Calculated properties

Crystal  Symmetry  System  Functional  Remark  top zone-centre optical mode [1/cm]  experiment
O$_2$Si  Imma  biaxially strained by +0.8% in the (100) plane  non-SCC DFTB (tight binding)  without LO-TO splitting  1235  unstrained O2Si (P42/mnm): highest zone-centre phonon = 966.2 cm⁻¹ (Raman)
MoNb  Cmmm  (100) in-plane biaxial strain of +3%, no out-of-plane cell relaxation  DFT (PBE)  without LO-TO splitting  205  -
K2NiF4-type Ba$_2$O$_4$Zr  -  -  DFT (PBE)  without LO-TO splitting  512  -
anatase TiO2  I41/amd  -  DFT (PBE)  without LO-TO splitting  602  highest zone-centre phonon = 639 cm⁻¹ (anatase, powder, Raman)
S$_3$Se$_5$SnW$_3$  P3m1  -  GFN1-xTB (tight binding)  doubtful: it relaxed to a cell whose proportions differ from the given one's by over 8%; without LO-TO splitting  407  -
wurtzite AlN  -  biaxially strained by +0.8% in the (11-20) plane  DFT (PBEsol)  without LO-TO splitting  705  AlN (F-43m): highest zone-centre phonon = 646 cm⁻¹ (film, infrared spectroscopic ellipsometry)
InN$_3$Sc$_2$  Immm  biaxially strained by -2.4% in the (001) plane  PET-OMAD-S (machine-learned potential)  without LO-TO splitting  571  -
AlInO$_3$  C2/m  -  MACE-MPA-0 (machine-learned potential)  without LO-TO splitting  741  -
O$_9$TeW$_2$  P-3m1  -  MACE-MPA-0 (machine-learned potential)  without LO-TO splitting  960  -
galena (PbS)  Fm-3m  -0.75% axial strain in the [001] direction  PET-OMat-S (machine-learned potential)  without LO-TO splitting  59  unstrained PbS (Fm-3m): highest zone-centre phonon = 65.04 cm⁻¹ (300 K, zone-centre TO phonon)
B2 LiMg  Pm-3m  -  MACE-MPA-0 (machine-learned potential)  without LO-TO splitting  323  -
HfNb$_2$O$_8$W  C2/m  -  PET-OMat-S (machine-learned potential)  without LO-TO splitting  734  -
tetragonal BaO$_3$Ti  P4mm  +1% axial strain in the [001] direction  PW91  without LO-TO splitting  557  unstrained BaO3Ti (tetragonal perovskite, P4mm): highest zone-centre phonon = 520 cm⁻¹ (powder, 300 K, Raman spectroscopy)
HgRuPBi  R3m  -  SevenNet-0 (machine-learned potential)  without LO-TO splitting  303  -
CaHfLa$_2$Zn$_4$  R-3m  -  MACE-MPA-0 (machine-learned potential)  without LO-TO splitting  153  -
MgHgSe2  R3m  -  DFT (PBE)  without LO-TO splitting  258  -